GW (G₀W₀@r2SCAN) run on orthorhombic lanthanum scandate in Pnma, ε_[010] = +2.4%, uniaxial finished: computed band gap Eg = 6.53 eV; vs experiment: unstrained LaScO3 (Pnma): band gap 6.0 eV (onset of optical conductivity)
PBEsol run on PdFe4Nb in F-43m finished: E_f = -0.17 eV per atom
HSE06 run on AlGa2PAs2 in P3m1, P = 2 GPa finished: computed smallest direct gap = 2.164 eV
r2SCAN run on MgWS4 in C2/c (remark: doubtful: it includes the strain energy of another functional's geometry) finished: E_f = -0.80 eV per atom
rev-vdW-DF2 run on ZnF2 (zinc fluoride) in R-3m (remark: doubtful) finished: lattice thermal conductivity κL along c at 300 K = 1.789 W/mK
MACE-MPA-0 (machine-learned potential) run on MoCr2Si in Ama2 finished: bulk modulus B = 241 GPa
SOGGA run on K2AcLaSe4 in P2/m finished: V/N = 32.2 A^3/atom
HSE06 run on ordered PbS0.5Se0.5 in C2/m finished: computed band gap Eg = 0.86 eV; vs experiment: PbS0.5Se0.5 (alloy, Fm-3m): band gap 0.33 eV (300 K)